PET-OMAD-S (machine-learned potential) run on LuScSbBi (space group R3m) finished: volume = 26.9 Å³/atom
optB88-vdW run on TiPt2S2Se4 (space group P3m1, no. 156) finished: density of states within about 0.4 eV of the Fermi level = 0.289 states/eV per atom
PBEsol run on InGaAlAs3(11-20) (space group P3m1, no. 156), film thickness 4.1 Å finished: surface energy = 0.54 J/m2
PBE run on CrFe2, thin (10-10)-oriented layer, approximately 10 Å thick, {211} in cubic notation, with nickel replacing the outermost iron (remark: doubtful) finished: work function = 4.64 eV
r2SCAN run on In2Ga2As3Sb (space group Pm, no. 6), neutral As on the Ga site (next to 4 As), 32-atom supercell, referenced to the pure elements finished: defect formation energy = 1.90 eV
vdW-DF2 run on dicopper antimonide(100) (space group P4/nmm, no. 129), film thickness 5.9 Å (remark: doubtful: it includes the strain energy of another functional's geometry) finished: surface energy = 0.64 J/m2
r²SCAN+rVV10 run on Cu2SeTe (space group Pmm2, no. 25), atomically thin sheet, 3 layers thick (remark: doubtful) finished: work function = 5.40 eV
r2SCAN run on Ta2WMoSi8(010) (space group Cmm2, no. 35), film thickness 8.0 Å finished: density of states within about 0.2 eV of the Fermi level = 0.426 states/eV per atom
LDA run on PbSiGe2(11-20) (space group P3m1, no. 156), film thickness 4.2 Å finished: surface energy = 0.80 J/m2
r2SCAN run on Li2CN2 (space group I4/mmm), S substituting for N, 1 in 18 (remark: doubtful: the moment doesn't fit the electron count, so bands are partly filled on this k-mesh) finished: net spin moment of the cell = 0.883 μB, largest spin moment on one atom = 0.273 μB
r2SCAN run on TaMoSe4 (space group C2/m, no. 12), atomically thin sheet, 3 layers thick finished: theoretical band gap = 0.00 eV
PBE+D3(BJ) run on Sn4Se3S5 (space group Cm, no. 8) finished: theoretical smallest direct gap = 1.027 eV; vs observed: SnS1.25Se0.75 (alloy, P-3m1): optical gap = 1.71 eV (300 K, piezoreflectance)
PBE run on post-perovskite calcium iridate, neutral Ir vacancy, 30-atom supercell, referenced to the pure elements (remark: doubtful) finished: defect formation energy = 2.18 eV
RPBE run on Sc5InN6 (space group Cmmm, no. 65), neutral N vacancy (site 4 of 4), 24-atom supercell, referenced to the pure elements (remark: doubtful: it includes the strain energy of another functional's geometry) finished: defect formation energy = 1.50 eV
PBE run on RuNiGaAl (space group P4mm), (110) surface, 6.3 Å film finished: density of states within about 0.2 eV of the Fermi level = 0.527 states/eV per atom
r2SCAN run on Cd2In3GaS8 (space group C2, no. 5) finished: mean electron mass = 0.23 m_e
r²SCAN+D3(BJ) run on Sn2S3Se (space group P21/m, no. 11), atomically thin sheet, layer count 1 finished: theoretical smallest direct gap = 1.440 eV
revPBE run on ScTaN2O (space group Cmmm, no. 65) (remark: doubtful) finished: hole mass (harmonic mean over directions) = 0.674 m_e
rev-vdW-DF2 run on GeSnO4(010) (space group Cmmm, no. 65), film thickness 13.3 Å finished: electron affinity = 6.55 eV
PBEsol run on SrPbCl4(11-20) (space group R-3m, no. 166), film thickness 10.0 Å finished: theoretical band gap = 4.02 eV
SCAN run on cadmium metavanadate (space group C2/m, no. 12) (remark: doubtful: it includes the strain energy of another functional's geometry) finished: energy of formation = -2.31 eV/atom
PBE run on In4AlP3As2(11-20) (space group R3m, no. 160), film thickness 8.4 Å finished: electron affinity = 4.00 eV
HSE06@PBE run on Ge4SSe3 (space group Pmc21, no. 26), atomically thin sheet, 2 layers thick finished: theoretical band gap = 1.59 eV; vs observed: GeS0.25Se0.75 (alloy, Pnma): band gap = 1.27 eV (nanostructure, diffuse reflectance)
MACE-MPA-0 (machine-learned potential) run on CaFe2P2(101) (space group I4/mmm, no. 139), film thickness 10.7 Å finished: surface energy = 1.60 J/m2